First-principles data

Compound & Symmetry & Functional & Longitudinal sound velocity v$_{l}$ (polycrystalline average) [km/s] & Shear-wave speed in the polycrystal [km/s] & Debye temperature θ$_{D}$ calculated from elastic constants [K] & lab value \\
\hline
Cs$_{2}$Zn$_{10}$P$_{3}$Br$_{13}$ & No. 8 & r2SCAN+rVV10, from the elastic constants & 2.98 & 1.64 & 177 & - \\
La4Ac2O6Te3 & I4/mmm & PBEsol, from the elastic constants & 4.01 & 2.20 & 254 & - \\
Ba$_{2}$PbBi$_{2}$ & No. 71 & PBEsol, from the elastic constants & 2.72 & 1.50 & 147 & - \\
Tl$_{4}$Al$_{3}$Ge$_{3}$O$_{12}$Cl & No. 218 & r2SCAN, from the elastic constants & 4.55 & 2.20 & 275 & - \\
ScRh$_{3}$B$_{2}$ & No. 189 & r2SCAN, from the elastic constants & 6.69 & 3.54 & 506 & - \\
FeAsS & No. 14 & r2SCAN, from the elastic constants & 7.17 & 4.53 & 610 & - \\
zinc-blende CdSe & No. 216 & r2SCAN+rVV10, from the elastic constants & 3.62 & 1.61 & 175 & CdSe (P63mc): longitudinal speed of sound 3.68 km/s (polycrystal, 295 K, ultrasonic pulse-echo), transverse speed of sound 1.59 km/s, Debye temperature 181 K \\
double perovskite Ba$_{2}$ScNbO$_{6}$ & - & r2SCAN, from the elastic constants & 6.98 & 4.08 & 559 & - \\
AcPdSn & No. 44 & r2SCAN, from the elastic constants & 3.30 & 1.72 & 190 & - \\
KScOF$_{2}$ & No. 123 & r2SCAN, from the elastic constants & 7.47 & 4.34 & 582 & - \\